First-principles data

[DFT-PBE] SnSb (P63/mmc): volume per atom = 30.0 A^3/atom; vs expt.: SnSb (Fm-3m): volume = 28.79 Å³/atom (diffraction)
[RPBE] Ti2N (001) (I4_1/amd, tetragonal), film thickness 6.5 Å: workfunction = 3.36 eV